Simulation summary

Compound & Symmetry & Case & Functional & Volume per atom [Å^3/atom] & expt. \\
\hline
Ba$_{7}$Bi$_{3}$O$_{2}$ & I4/mmm & - & DFT (r2SCAN) & 36 & - \\
Fe3Ga2 & R-3m & - & DFT (r2SCAN) & 14 & - \\
Ga$_{2}$Te$_{5}$ (digallium pentatelluride) & I4/m & - & DFT (r2SCAN) & 33 & - \\
Ti$_{2}$ReZn & Fm-3m & - & DFT (r2SCAN) & 15 & - \\
MnZr$_{2}$N$_{3}$ & Immm & ISPIN = 1 & DFT (r2SCAN) & 11 & - \\
Pd$_{72}$CuSi$_{23}$ & P1 & - & DFT (r2SCAN) & 14 & - \\
Sm$_{2}$MgPdO$_{6}$ & P2$_{1}$/c & - & DFT (r2SCAN) & 12 & - \\
Rb$_{2}$Hf$_{3}$Te$_{6}$ & C2/m & - & DFT-PBEsol & 33 & - \\
SrNb2O6 & C2/c & - & hybrid DFT (HSE06) & 13 & SrNb2O6 (P21/c): volume 13.18 Å³/atom (diffraction) \\
Cu3Ge & P63/mmc & - & DFT (r2SCAN) & 12 & - \\
Ca7ZnV8O16 & C2/m & - & hybrid DFT (HSE06) & 11 & - \\
Hf3ZrN4 & P63/mmc & - & DFT-PBEsol & 12 & - \\
Sr$_{3}$RhZn$_{3}$ & C2/m & - & DFT (r2SCAN) & 27 & - \\
Er$_{4}$BTe$_{3}$ & Cmmm & - & r²SCAN+rVV10 & 26 & - \\
ZnMnS$_{2}$ & P3m1 & - & r²SCAN+rVV10 & 20 & - \\
MgSnAsP & I2$_{1}$2$_{1}$2$_{1}$ & - & hybrid DFT (HSE06) & 26 & - \\